DFT results

A Sr dopant on a Hf site adjacent to a C dopant on an O site (SrHf–CO) in baddeleyite-type HfO2 (charge +2, at a 3-fold site of O, C1 symmetry) was studied in RPBE at r2SCAN's lattice, where its mean distance from C to 2 O neighbours (for the defect's C) equals 1.334 Å.
Within rev-vdW-DF2//r2SCAN+rVV10, the reaction O-InMe2* + H2O + H2O → O-InMe(OH)* + CH4 + H2O (co-reactant's ligand exchange; following O-H* + InMe3 → O-InMe2* + CH4; the grafted In is bonded to one O and one OH of the surface) on SiO2(101) surface (α-cristobalite) bearing 4.9 OH/nm² as single silanols (1.63 nm² cell) (remark: not checked against measurements) is found to have a co-adsorption energy of both molecules before reaction (negative if bound) of -1.22 eV, a reaction energy (from the separated reactants to the separated products) of -0.71 eV, a reaction energy (from the separated reactants to the separated products, at the best site found) of -0.89 eV, a reaction energy (from the separated reactants to the adsorbed products, before desorption) of -1.83 eV and a desorption energy of both gaseous products of 1.12 eV.
Within LAK on r2SCAN geometries, a Zn atom (neighbours O at 1.93, 2.01 and 2.11 Å; H at 1.78 Å; nearest metal Ga at 2.79 Å; 1.66 Å from the defect) at an O vacancy holding one H (charge -1; as H on metal; the missing O was bonded to 2 In, 1 Ga and 1 Zn; nearest metals Zn at 1.7 Å, Ga at 1.7 Å, In at 2.0 Å, In at 2.3 Å and Zn at 3.2 Å) in InGaZnO4 quenched into the amorphous state at 3 K ps⁻¹ (remark: such values missed their lab check; a learned potential made the glass; it may ionize in a larger cell; metals trap two of the electrons, and in HSE06 such forms are almost never as stable as charge +1) is found to have a quadrupole coupling C_Q of ⁶⁷Zn of 16.6 MHz and a field-gradient asymmetry η of 0.66.
Within harmonic transition-state theory on optB88-vdW//rev-vdW-DF2, the reaction Ru(PhEt)(chd)* + O* → Ru(chd)* + cyclo[C(CH2CH3)(O)CHCHCHCHCH]* on Ru(0001) (PhEt: ethylbenzene, chd: 1,3-cyclohexadiene) (remark: the same calculation in rev-vdW-DF2 missed its lab check on barriers; the path may rise further; only an estimate, as no saddle converged) is found to have a log10 of the forward rate constant in s⁻¹ (200 °C, per site at unit coverages) of -6.9, a log10 of the forward rate constant in s⁻¹ (300 °C, per site at unit coverages) of -3.3, a log10 of the forward rate constant in s⁻¹ (400 °C, per site at unit coverages) of -0.7 and a log10 of the backward rate constant in s⁻¹ (300 °C, per site at unit coverages) of -12.6.
Within r²SCAN, B2 HfRu [Pm-3m] is found to have a lattice constant a of 3.230 Å. In the lab, it shows a = 3.225 Å (diffraction).
Within RPBE//rev-vdW-DF2, conversion of the ring species cyclo[C(CH2CH3)(SiCl)CHCHCHCH]* to cyclo[C(CH2CH3)(Si)CHCHCHCH]* with release of Cl* onto Ni/Si-terminated NiSi(111) (remark: the surface itself rearranges; the barrier may be too low, as DFT didn't follow the whole path) is found to have an activation barrier from the adsorbed reactant of 0.66 eV.
ZrO2 in space group Pca2₁ (No. 29) ((101) film at -3% biaxial strain) was studied in PBEsol (remark: not checked against measurements), where its lattice constant a equals 5.259 Å, its lattice constant b equals 4.899 Å and its lattice constant c equals 5.064 Å.
Within r2SCAN+rVV10 on rev-vdW-DF2 geometries, an ordered monolayer of the phosphonic acid C11H25O3P (R-PO(OH)2 → RPO3H* + ½ H2, R = undecyl) on adsorbate-free Co(0001) surface (3.81 molecules per nm², 1 per cell) (remark: not checked against measurements; uncertain by about 0.2 μB) is found to have a change in the ferromagnetic slab's spin moment on coating of 0.4 μB per molecule.
Within r2SCAN + transition-state theory with a kT/h prefactor, regular network O atom close to the interface of amorphous SiO2 on amorphous InGaZnO4 (4.3 Å into the amorphous InGaZnO4 from interface 2, total charge +1, reaction: O-H → H on another O, sought towards the channel's middle) (remark: one path at one site in one model; not checked against measurements) is found to have a log10 of the zero-point-corrected forward rate per second (at 125 °C) of 9.7 and a log10 of the zero-point-corrected forward rate per second (at 400 °C) of 11.3.
Within HSE06-D3(BJ)//r2SCAN+rVV10, the reaction MoO2Cl2 → MoO2Cl* + Cl* at a full inhibitor layer of (dimethylamino)trimethylsilane (bound by SiMe3(NMe2) → SiC4H12N* + CH3*; 0.9 per nm²) on adsorbate-free amorphous Al2O3 (1.11 nm² cell) (remark: not checked against measurements; one patch of a glass that a learned potential made) is found to have a transition-state energy (relative to the separated reactants) of -0.35 eV, an activation barrier (from the adsorbed state) of 1.27 eV and a reaction energy (from the separated reactants to the adsorbed products) of -1.22 eV.
Within scalar-relativistic r2SCAN, a pair of neutral Co and Zn atoms in vacuum (lowest electronic state found, the interaction energy over the bare nuclei's repulsion) (remark: not checked against measurements) is found to have a screening function (0.25 Å apart) of 0.183, a screening function (0.3 Å apart) of 0.142, a screening function (0.35 Å apart) of 0.114, a screening function (0.4 Å apart) of 0.0886, a screening function (0.45 Å apart) of 0.0682 and a screening function (0.5 Å apart) of 0.0533.
Within HSE06//r2SCAN+rVV10, the removal of one surface atom as MgCl2(g) on hydroxylated MgO(111) (13.1 bridging OH/nm²) after OH → Cl exchange at 13.1 sites per nm² (0.92 nm² cell) (remark: not checked against measurements; a rebuilt layer, which a real surface needn't reach; an upper bound) is found to have a removal energy (at the easiest site found, with any ligands taken from the surface) of 2.51 eV.